Simulation summary

1. Co2Ni3 [No. 71]: PET-OMat-S (machine-learned potential) volume per atom 10.8 Å^3/atom
2. Y6GaC2Pb [P4/mmm]: PET-OMAD-S (machine-learned potential) volume per atom 22.6 Å^3/atom
3. Hf4AgZnAl6 [No. 12]: PET-OMAD-S (machine-learned potential) volume per atom 16.9 Å^3/atom
4. chalcopyrite CuInTe2: LDA volume per atom 28.4 Å^3/atom; vs measured: volume = 29.33 Å³/atom (diffraction)
5. KRbSeBr6 [No. 119]: r2SCAN+rVV10 volume per atom 31.4 Å^3/atom
6. TiNbSi4 [No. 38]: PBEsol volume per atom 14.3 Å^3/atom
7. Ta3GeSi5 [C2]: PBEsol volume per atom 14.6 Å^3/atom
8. Mn2FeNi [P4mm]: PET-OMat-S (machine-learned potential) volume per atom 11.1 Å^3/atom
9. MgZnCdO3 [No. 8]: r2SCAN+D3(BJ) volume per atom 13.0 Å^3/atom
10. GaAlIn2O6 [R3]: vdW-DF-cx volume per atom 10.8 Å^3/atom
11. Zn3CdSe2STe [No. 25]: PET-MAD-S 1.6 (machine-learned potential) volume per atom 24.7 Å^3/atom
12. Bi2Sb2S3Te3 [No. 8]: PET-OMat-S+D3(BJ) (machine-learned potential) volume per atom 28.8 Å^3/atom
13. Ti2Cu [I4/mmm]: PBEsol volume per atom 14.8 Å^3/atom
14. InAlO3 [Cm]: MACE-MPA-0+D3(BJ) (machine-learned potential) volume per atom 11.5 Å^3/atom
15. TaNbC2 [P-6m2]: PET-OMAD-S (machine-learned potential) volume per atom 11.3 Å^3/atom
16. CuP2 [P21/c]: PBE volume per atom 16.3 Å^3/atom; vs measured: volume = 16.14 Å³/atom (diffraction)
17. Ga4AsPSb2 [No. 6]: MACE-MPA-0+D3(BJ) (machine-learned potential) volume per atom 24.9 Å^3/atom
18. alpha-NiS: PBEsol volume per atom 12.8 Å^3/atom; vs measured: volume = 13.60 Å³/atom (diffraction)
19. Nb2CN [No. 123]: PBE volume per atom 11.0 Å^3/atom
20. GeS2 [No. 137]: LDA volume per atom 20.5 Å^3/atom; vs measured: GeS2 (I-42d): volume = 22.88 Å³/atom (diffraction)
21. Fe2SeTe [No. 187]: PBEsol volume per atom 16.2 Å^3/atom
22. Cd2Zn4S3Se3 [No. 8]: r2SCAN volume per atom 23.0 Å^3/atom
23. MgAl [No. 51]: LDA volume per atom 18.7 Å^3/atom
24. SnSiGe2 [No. 156]: PET-OMAD-S (machine-learned potential) volume per atom 24.7 Å^3/atom
25. SrCaNbTiO6 [No. 47]: SevenNet-l3i5 (machine-learned potential) volume per atom 12.8 Å^3/atom
26. TaNb3O8 [No. 65]: SevenNet-l3i5 (machine-learned potential) volume per atom 12.3 Å^3/atom
27. SrZrO3 [Pnma]: PBE volume per atom 14.2 Å^3/atom; vs measured: volume = 13.79 Å³/atom (diffraction)
28. PdNiSi2 [Pmc21]: PET-OMat-S (machine-learned potential) volume per atom 13.5 Å^3/atom
29. InGa2PAs2 [P3m1]: PET-OMAD-S+D3(BJ) (machine-learned potential) volume per atom 22.9 Å^3/atom
30. Zr3N4 [No. 220]: PBE volume per atom 16.1 Å^3/atom
31. chalcopyrite MgSiP2: PBEsol volume per atom 20.7 Å^3/atom; vs measured: volume = 20.65 Å³/atom (diffraction)
32. FeCoNi2 [Pmmm]: EAM (force field) volume per atom 11.1 Å^3/atom